Within DFT-r2SCAN, intermetallic ScCoIrIn [#216] is found to have a volume per atom of 16.1 Å³/atom.
Within DFT-r2SCAN, MnIr6Ga5 [Immm] is found to have a volume per atom of 13.8 Å³/atom.
intermetallic Y3AuAl3Sn2 [#189] was studied in DFT-r2SCAN, where its volume per atom equals 22.4 Å³/atom.
the scandium nickel telluride Sc7Ni2Te2 [#44] was studied in DFT-r2SCAN, where its volume per atom equals 21.5 Å³/atom.
Within DFT-r2SCAN, Pd2ZnAl [Fm-3m] is found to have a volume per atom of 14.0 Å³/atom.
the thorium plutonium iodide ThPu2I6 [#160] was studied in r2SCAN+rVV10, where its volume per atom equals 37.6 Å³/atom.
When V2O5 (Pmmn) is measured, the volume is 12.91 Å³/atom (diffraction). Within r2SCAN+rVV10, divanadium pentoxide [#1] is found to have a volume per atom of 13.2 Å³/atom.
Within DFT-r2SCAN, intermetallic SrCa2LaIn4 [#166] is found to have a volume per atom of 30.3 Å³/atom.
Within DFT-r2SCAN, intermetallic La3Rh2Cu4 [#12] is found to have a volume per atom of 20.8 Å³/atom.
V2WCr [F-43m] was studied in DFT-r2SCAN, where its volume per atom equals 13.4 Å³/atom.
Within DFT-r2SCAN, the francium rhodium hydride Fr3Rh2H9 [#194] is found to have a volume per atom of 19.8 Å³/atom.
Within DFT-r2SCAN, Y5BiP6 [C2/m] is found to have a volume per atom of 23.4 Å³/atom.